| Formula | Symmetry | System | Theory | Remark | Highest Γ-point phonon frequency [cm⁻¹] | measured |
|---|---|---|---|---|---|---|
| MgRuGa | Cmcm | - | HSE06 hybrid DFT | without LO-TO splitting | 348 | - |
| scheelite-type BaMoO4 | I41/a | - | PET-OMAD-S (machine-learned potential) | without LO-TO splitting | 877 | highest zone-centre phonon = 892 cm⁻¹ (spontaneous Raman) |
| PdAgO2 | Pmmm | -1% biaxial strain parallel to (001) | MACE-MPA-0 (machine-learned potential) | without LO-TO splitting | 478 | - |
| CdZn4Se4Te | Imm2 | under an applied pressure of 1.5 GPa | r2SCAN meta-GGA | without LO-TO splitting | 234 | - |
| In2S | Cmcm | - | DFT (PBEsol) | without LO-TO splitting | 160 | - |
| GaAlP2 | P-4m2 | -0.5% biaxial strain parallel to (001) | DFT (PBEsol) | without LO-TO splitting | 436 | - |
| Ti2GeO | R3m | - | HSE06 hybrid DFT | without LO-TO splitting | 493 | - |
| Sn2Ge2S3Se | Cm | -2% biaxial strain in the (001) plane | PET-OMat-S (machine-learned potential) | without LO-TO splitting | 231 | - |
| KScPo2 | P63/mmc | - | vdW-DF-C09 | without LO-TO splitting | 228 | - |
| Hf2TiSe4Te2 | P3m1 | - | rVV10 | without LO-TO splitting | 265 | - |
| LaYO3 | P-6m2 | - | DFT (PBEsol) | without LO-TO splitting | 608 | - |
| Hf3ScAg4 | I4mm | - | r2SCAN meta-GGA | without LO-TO splitting | 233 | - |
| Ba4Zr3PbO12 | Im-3m | +1.6% uniaxial deformation along [111], cell otherwise fixed | SevenNet-l3i5 (machine-learned potential) | without LO-TO splitting | 715 | - |
| ZrIr5P | P4/mmm | - | PET-MAD-S 1.6 (machine-learned potential) | without LO-TO splitting | 322 | - |
| SrCaBeP2 | Cmc21 | - | r2SCAN meta-GGA | without LO-TO splitting | 444 | - |
| CuIn2 | I4/mcm | at the lattice parameters of AuIn2 | PET-OMat-S (machine-learned potential) | doubtful: it relaxed to a cell whose proportions differ from the given one's by over 8%; without LO-TO splitting | 118 | - |
| LaInSe3 | Pnma | at the lattice parameters of LaLuSe3 | r2SCAN meta-GGA | without LO-TO splitting | 190 | - |
| Ca2MgS3 | P-3m1 | - | DFT-LDA | without LO-TO splitting | 355 | - |
| YInOSe2 | P4/nmm | - | HSE06 hybrid DFT | without LO-TO splitting | 494 | - |
| Co2AlSi | Fm-3m | -0.8% biaxial strain parallel to (110) | r2SCAN meta-GGA | without LO-TO splitting | 389 | - |
| MnIrCoPb | F-43m | under an applied pressure of 12 GPa | SevenNet-0 (machine-learned potential) | without LO-TO splitting | 190 | - |
| CrB-type WB | - | -1.2% uniaxial deformation along [010] | PET-OMat-S (machine-learned potential) | without LO-TO splitting | 593 | - |
| RbCaSbCl6 | P312 | - | HSE06 hybrid DFT | without LO-TO splitting | 251 | - |
| Y6MoO12 | R-3 | - | r2SCAN meta-GGA | without LO-TO splitting | 761 | - |
| Ta2Se | P4/nmm | +1% biaxial strain parallel to (001) | rVV10 | without LO-TO splitting | 206 | - |
| PtNi5 | P-6m2 | -1.5% biaxial strain parallel to (0001) | PET-OMat-S (machine-learned potential) | without LO-TO splitting | 284 | - |
| Zr5Zn | P-62m | - | PET-MAD-S 1.6 (machine-learned potential) | without LO-TO splitting | 183 | - |
| InAl3P3Sb | P3m1 | - | rVV10 | without LO-TO splitting | 430 | - |
| Ti2B | R3m | - | SevenNet-l3i5 (machine-learned potential) | without LO-TO splitting | 780 | - |
| La2AgIn3 | P3m1 | - | HISS | without LO-TO splitting | 160 | - |
| Pd5Ag3 | Cmmm | +1.6% uniaxial strain along [010], other dimensions held | DFT (PBEsol) | without LO-TO splitting | 205 | - |
| K2PF5 | I4mm | - | SevenNet-l3i5 (machine-learned potential) | without LO-TO splitting | 798 | - |